First-principles data

Formula	Symmetry	System	Method	Remark	Result	measured
CdScInO4	#74	-	hybrid DFT (HSE06)	doubtful: it includes the strain energy of another functional's geometry	excess enthalpy over a mechanical mixture of Fd-3m CdIn2O4 and Fd-3m CdSc2O4 20.66 meV per atom	-
1T-hafnium diselenide	#164	-	HSE06+D3(BJ)	-	theoretical min. direct gap 2.240 eV	smallest direct gap 2.02 eV (1T, reflectivity)
MgGeN2 (magnesium germanium nitride)	#122	-	DFT (PBEsol)	-	lowest zone-center optical phonon frequency (negative if imaginary) 248.8 cm^-1; average high-frequency dielectric constant 5.135; static refractive index n(0) averaged over directions 2.266; optical birefringence (extraordinary minus ordinary) 0.087	-
K2NaAgF6	Fm-3m	on the lattice of K2NaCuF6	DFT (r2SCAN)	doubtful: a missing or small moment may come from starting with too little spin, or none	density of electronic states g(E) within roughly 0.2 eV on either side of the Fermi level 0.880 states/eV per atom	-
NaC (sodium carbide)	#71	-	BEEF-vdW	-	V/N 18.1 Å³/atom	volume 18.05 Å³/atom (diffraction)
Co2GaAl	#225	-	PET-OMAD-S (machine-learned potential)	without LO-TO splitting	top zone-centre optical mode 335 cm^-1	-
DyCoSi	#129	-	DFT (r2SCAN)	-	net magnetic moment μ 1.60 μB per atom	-
ferroelectric lithium tantalate	#161	+1.6% biaxial strain parallel to (10-10)	GW (G0W0 from PBEsol)	-	theoretical energy band gap 5.44 eV	unstrained LiTaO3 (R3c): band gap 4.7 eV
Mg3Rh2Cu	Cmmm	-	HSEsol	-	V/N 14.5 Å³/atom	-
ScNi4Ga	Cmmm	-	MACE-MPA-0 (machine-learned potential)	-	lowest zone-center optical phonon frequency (negative if imaginary) 65.84 cm^-1	-
CaTlSeCl	R3m	on the lattice of CaTlSeBr	DFT (LDA)	-	theoretical energy band gap 2.31 eV	-
hcp Mn	P63/mmc	-	DFT (r2SCAN)	-	elastic stiffness coefficient c13 183.1 GPa; elastic stiffness coefficient c33 554.6 GPa; elastic stiffness coefficient c44 107.8 GPa; polycrystalline Poisson's ratio ν (Hill average) 0.343; vL (polycrystal) 7.209 km/s; polycrystalline transverse sound velocity 3.525 km/s	Mn (A12, I-43m): transverse speed of sound 3280 m/s; Mn (I-43m): longitudinal speed of sound 5.56 km/s (298 K); Mn (cubic): Poisson's ratio 0.24